Computed values

SevenNet-l3i5 (machine-learned potential) run on Sn2Ge5Si (P3m1) finished: V/N = 26 Å³ per atom
PBE run on Hf3SiO8 (C2/m), -1% biaxial strain in the (010) plane finished: V/N = 11 Å³ per atom
LDA run on WSTe (#160) finished: V/N = 20 Å³ per atom
MACE-MPA-0+D3(BJ) (machine-learned potential) run on Bi₄S₃Te₃ (#160), +1% (0001) biaxial strain finished: V/N = 30 Å³ per atom
PET-OMat-S (machine-learned potential) run on TiTa₂HfSi₄ (#47), at a pressure of 5 GPa finished: V/N = 16 Å³ per atom
EAM (force field) run on ZrW2 (Fd-3m), +1.2% uniaxial strain along [111] finished: V/N = 19 Å³ per atom; vs experimental value: unstrained ZrW2 (Fd-3m): volume 18.36 Å³/atom (diffraction)
LDA run on Si₃Sn (#115), -0.8% (001) biaxial strain finished: V/N = 23 Å³ per atom
PET-OMat-S+D3(BJ) (machine-learned potential) run on Al4PAs3 (R3m) finished: V/N = 22 Å³ per atom